DFT results

crystal, space group, system, experiment, theory, calculated lowest direct bandgap [eV]
AgHgAsTe3, Cc, -, -, rVV10, 0.823
I₂NbP₂Sc, "Pm, #6", -, -, HSE06, 1.333
Al4P2AsSb, Cm, -, -, LDA, 0.885
Ga4P3As, P-4m2, -1.6% biaxial strain in the (001) plane, -, HSE06@PBE, 2.170
GaAlO3, R-3, at 1.5 GPa, "GaAlO3 (alloy, R-3c): band gap = 6.45 eV (film, XPS energy-loss onset)", HSE06@PBE, 6.033
rock-salt FK, -, at 4 GPa, FK (Fm-3m) at ambient pressure: band gap = 10.8 eV, GW (G₀W₀@PBE), 10.28
HfO₈Si₂Zr, "I-4m2, #119", -3% biaxial strain in the (001) plane, -, PBE0@PBE, 8.503
ordered Ge₀.₇₅Si₀.₂₅O₂, "C2, #5", -, -, GW (G₀W₀@PBE), 6.734
InAlAsSb, Pmm2, -, -, HSE06, 0.695
Hg₃S₂Se, "C2, #5", -, -, HSE06+D3(BJ), 1.595
Mg3Cd5Te8, Amm2, Amm2 order with 54% unlike pairs, -, HSE06@PBE, 1.857
AsIn₃P₂, "P3m1, #156", -, -, GW (G₀W₀@PBE), 0.603
perovskite KO₃Ta, -, "+1.6% biaxial strain in the (001) plane, other dimensions held", "unstrained KO3Ta (Pm-3m): smallest direct gap = 4.15 eV (295 K, spectroscopic ellipsometry)", GW (G₀W₀@LDA), 4.169
alpha-quartz SiO2, P3221, -, "SiO2 (P42/mnm): optical gap = 8.75 eV (single crystal, 290 K, optical absorption threshold)", PBEsol, 5.991
MgO₈W₂Zn, "P2, #3", "+2.4% uniaxial strain along [001], other dimensions held", -, HSE06@PBE, 4.991
ZrTi5N4O6, Cm, +1% biaxial strain in the (001) plane, -, PBEsol, 1.653
Na2BiPO6, R-3, -, -, HSE06, 1.602
HfO₆Pb₂Sn, "I4mm, #107", at 6 GPa, -, mBJ, 3.824
α-quartz-type CO₂, -, -, -, HSE06@PBE, 8.652
O₆Si₂Zr, "C222, #21", -, -, r2SCAN+rVV10, 5.706
ordered In₀.₆₂₅Al₀.₃₇₅N, "P3m1, #156", -, -, r2SCAN+rVV10, 0.864
MgPbSeTe, "R3m, #160", on the lattice of PbCdSeTe, -, HSE06, 1.404
InSe, -, free-standing 2D crystal, -, GLLB-SC, 2.962
K₂S₃, "Cmc2₁, #36", +1.5% biaxial strain in the (001) plane, -, LDA, 1.274
S₅SeSn₃, "P3m1, #156", -2.25% biaxial strain in the (0001) plane, -, PBE0@PBE, 2.644
cubic perovskite BaO₃Ti, -, at 3 GPa, "BaO3Ti (Pm-3m) at ambient pressure: band gap = 3.41 eV (thermal gap from high-temperature equilibrium conductivity (above 600 C), conductivity minimum vs PO2)", PBE, 1.885
ordered W₀.₅Mo₀.₅S₂, -, "free-standing 2D crystal, +1.5% biaxial strain in its plane", -, revPBE, 1.517
ordered Sc₀.₅Al₀.₅N, "P4/mmm, #123", -2% biaxial strain in the (110) plane, -, GW (G₀W₀@PBE), 1.605
TaNbO5, P21/m, "+3% biaxial strain in the (001) plane, other dimensions held", -, HSE06@PBE, 3.703
perovskite LaO₃Sc, -, -, band gap = 6.0 eV (onset of optical conductivity), HSE03, 5.613
ordered Ge₀.₅Si₀.₅O₂, "P2₁/c, #14", +1.5% uniaxial strain along [001], -, HSE06@PBE, 5.027
chalcopyrite AgGaS2, I-42d, +1% biaxial strain in the (001) plane, "unstrained AgGaS2 (I-42d): band gap = 2.7 eV (77 K, photoluminescence excitation)", revTPSS, 0.965